DFT results

| formula | symmetry | functional | average volume per atom [Å3/atom] | measured |
|---|---|---|---|---|
| rhombohedral Bi8 Te9 | R-3m | r²SCAN+rVV10 | 35 | volume 34.02 Å³/atom (diffraction) |
| KAsO3 | R-3 | r2SCAN | 17 | KAsO3 (P21/c): volume 17.18 Å³/atom (100 K, diffraction) |
| BaAl2SiTe6 | P1 | r2SCAN | 35 | - |
| triclinic Ba1 P2 Pb1 Se6 | P-1 | r²SCAN+rVV10 | 28 | - |
| Ra2AcBiO6 | Fm-3m | HSE06 | 18 | - |
| cubic Be1 Mg3 Se4 | P-43m | r²SCAN+rVV10 | 24 | - |
| K4H2O | R-3m | HSE06 | 25 | - |
| tetragonal F4 K1 Ni1 | P4/mmm | r²SCAN+U | 14 | - |
| tetragonal Br2 O1 Rb4 | I4/mmm | PBE | 38 | volume 36.52 Å³/atom (diffraction) |
| trigonal Cl6 Rb2 Ti1 V1 | P-3m1 | r²SCAN+U+rVV10 | 26 | - |
| MoCoP2 | P63/mmc | r2SCAN | 13 | - |
| rhombohedral Bi1 Pd2 Rb1 | R-3m | r2SCAN | 30 | - |
| trigonal La1 O6 Sb1 Ti1 | P312 | HSE06 | 14 | - |
| Cs3Co2Fe3O10 | C2 | r²SCAN+U | 20 | - |
| CrPO4 | Imma | r²SCAN+U+rVV10 | 12 | volume 11.74 Å³/atom (diffraction) |
| cubic K1 Si1 | I-43m | r2SCAN | 55 | K1 Si1 (P-43n): volume 31.40 Å³/atom (293 K, diffraction) |
| hexagonal Na2 S1 | P-62m | r2SCAN | 21 | Na2 S1 (Fm-3m): volume 23.39 Å³/atom (diffraction) |
| KSrTiOsO6 | P4/nmm | r²SCAN+U | 12 | - |
| trigonal Bi1 I3 | P-3m1 | PBE | 44 | Bi1 I3 (R-3): volume 42.23 Å³/atom (diffraction) |
| orthorhombic Ba1 Mn1 O2 | Pna2_1 | r²SCAN+U | 18 | - |
| cubic Cl1 Cu6 Lu1 O8 | Fm-3m | r2SCAN | 12 | - |
| cubic Cl4 Se1 | I-43m | r²SCAN+D4 | 27 | Cl4 Se1 (C2/c): volume 27.18 Å³/atom (diffraction) |
| Sr2MnO3Cl | P4/nmm | PBE+U | 16 | volume 15.54 Å³/atom (diffraction) |
| orthorhombic B2 Be1 C2 | Pmc2_1 | r2SCAN | 8 | - |
| hexagonal La1 Pt1 Sb1 | P6_3/mmc | r2SCAN | 26 | - |
| tetragonal Hg1 Rb2 Sn1 Te4 | I-42m | r²SCAN+rVV10 | 36 | volume 35.31 Å³/atom (100 K, diffraction) |
| tetragonal As2 Hg1 Sn1 | I-42d | PBE | 30 | - |
| hexagonal As2 Lu2 Ni1 | P6_3/mmc | r2SCAN | 19 | - |
| YOI | P4/nmm | vdW-DF-cx | 23 | - |
| rhombohedral C1 Ni1 O3 | R-3c | PBE | 9 | volume 9.05 Å³/atom (diffraction) |
| cubic B1 Hf1 Rh3 | Pm-3m | r2SCAN | 14 | - |
| rhombohedral H4 Lu1 Y2 | R-3m | r2SCAN | 14 | - |